First-principles data

Crystal, Symmetry, System, Functional, Remark, Result, expt.
Ti6N2O, P-31m, "neutral N vacancy, 27-atom cell", OFR2, -, density of states within about 0.4 eV of the Fermi level 0.692 states/eV per atom, -
Nb-Mn-Ru compound Nb5Mn4Ru, P4/mmm, -, r2SCAN, -, lowest optical phonon at the zone centre (negative if imaginary) 58.50 cm⁻¹, -
Ca-Mg compound Ca4Mg, I4/m, "(1 1 0) slab, 13.6 Å film", r2SCAN+rVV10, -, work function 2.93 eV, -
La4GeP2, Cmcm, "(110) surface, 8.1 Å film", HSEsol, doubtful: it includes the strain energy of another functional's geometry, surface energy 1.11 J/m2, -
β-PbO2, -, "Au_Pb, 1 in 8", r2SCAN+rVV10, -, substitution energy 3.55 eV, -
SrMnTeO6, P312, "neutral Kr_i, 27-atom cell", PBEsol, -, computed widest gap near the Fermi level 0.854 eV; computed gap between filled and empty levels 0.854 eV, -
Ba-Mg-Sn compound Ba2MgSn6, P-3m1, "(10-10) slab, 12.0 Å film", HSE06, doubtful, density of states within about 0.2 eV of the Fermi level 0.309 states/eV per atom, -
MnTiF6, R-3, "neutral F vacancy, 32-atom cell, from the pure elements", r2SCAN, -, defect formation energy 5.38 eV, -
Co-Cu compound Co4Cu, R-3m, -, r2SCAN, -, bulk modulus 201 GPa, -
Ti5Ge3, P63/mcm, "Rh substituting for Ti (15-fold site), 1 in 20", r2SCAN, -, lattice constant a 7.545 Å; lattice constant c 5.193 Å; mean distance from the doped site to its 15 nearest neighbours 3.019 Å; change in volume per atom -0.638 %, -
TiTa2Si2 (titanium tantalum silicide), P4/mbm, "Sb_Si, 1 in 12", PET-OMAD-S (machine-learned potential), -, substitution energy 2.40 eV, -
TaVSn2Se8 (tantalum vanadium tin selenide), P-1, -, HSE06+D3(BJ), -, computed band gap 0.00 eV, -
CaHgBr2, R-3m, "(11-20) surface, 14.5 Å film", HSE06, doubtful: the result may owe much to the strain of another method's geometry, computed smallest direct gap 2.572 eV, -
cubic BaSnO3, Pm-3m, -, BLYP, -, computed widest gap near the Fermi level 0.908 eV; computed gap between filled and empty levels 0.908 eV, "band gap 2.95 eV (cubic perovskite, single crystal, optical transmission)"
Hf2PdCu, P4/mmm, "(110) surface, 9.2 Å film", r2SCAN, -, surface energy 1.79 J/m2, -
BaAu2BiSb (barium gold bismuth antimonide), P4/nmm, -, HSE06, -, computed band gap 0.00 eV, -